First-principles data

Cd2VPO7 [P21] was studied in DFT (r2SCAN), where its maximum local spin moment equals 0.000 μ_B.
Within DFT (PBEsol), Au is found to have a cell length a of 4.081 angstrom, a mass density of 19.25 g cm⁻³, a mean nearest-neighbour distance of 2.885 angstrom, a d_min(Au–first shell) of 2.885 angstrom and a maximum first-shell Au–neighbour separation r_max of 2.885 angstrom. In experiments on it, a = 4.08 Å (fcc) and the density is 19.3 g/cm³ (pure).
Within DFT (PBEsol), cubic antiperovskite Ca3BiN is found to have a Hill shear modulus of 50.81 GPa, a Young's modulus E in the Hill approximation of 118.4 GPa, an elastic stiffness coefficient c11 of 125.7 GPa, an elastic stiffness coefficient c12 of 25.61 GPa and an elastic stiffness coefficient c44 of 51.33 GPa.
orthorhombic ZnCl2 (uniaxial [010] strain of -0.8%) was studied in DFT (PBEsol), where its theoretical band gap equals 4.0 eV.
Al4NP2As [R3m] was studied in GFN1-xTB (tight binding), where its B_0 equals 71 GPa.
W2ReO9 [P-3m1] was studied in DFT (PBEsol), where its cell length a equals 5.367 angstrom, its c-axis lattice parameter equals 6.570 angstrom, its mass density equals 7.072 g cm⁻³, its mean nearest-neighbour distance equals 1.886 angstrom, its d_min(O–first shell) equals 1.880 angstrom and its maximum first-shell O–neighbour separation r_max equals 1.917 angstrom.
Within r2SCAN+rVV10, GeSb2Te4 [R3m] is found to have a V/N of 31 Å³/atom.
t-ZrO2 was studied in DFT (PBE), where its V/N equals 12 Å³/atom. In the lab, it shows a volume of 11.13 Å³/atom (diffraction).
Ta2W2CN3 [P3m1] was studied in DFT (PBE), where its theoretical band gap equals 0.0 eV.
Within DFT (PBE), LuInGa2O6 [P-3m1] (remark: doubtful: it includes the strain energy of another functional's geometry) is found to have a formation energy of -2.3 eV per atom.
Cs2AgCrCl6 [P-3m1] (uniaxial [11-20] strain of -2%) was studied in PET-OMat-S (machine-learned potential), where its strain energy equals 0.709 meV atom⁻¹ and its uniaxial tensile stress (negative in compression) equals -0.380 GPa.
Within DFT (r2SCAN), Ta2O5 [Cm] (sheared by +3% between the [010] and [001] axes) is found to have a strain energy of 2.217 meV atom⁻¹ and a shearing stress of 1.826 GPa.
MgS [P63mc] was studied in DFT (PBE), where its min. optical phonon freq. at Γ (imag. as negative) equals 63.18 1/cm.
AsF5 [I4/m] ((001) in-plane biaxial strain of -0.8%) was studied in DFT (LDA), where its strain energy equals 0.153 meV atom⁻¹ and its average of the two in-plane principal stresses (tension taken as positive) equals -0.282 GPa.
Within DFT (PBEsol), YPb2PS6 [Fm-3m] is found to have a theoretical band gap of 0.0 eV.
CoPt2NiSi4 [Pm] was studied in TPSS (remark: doubtful: the average over energy may be far from the value at the Fermi level itself, and can even change the other way), where its DOS near E_F (about ±0.2 eV) equals 0.296 states/eV per atom.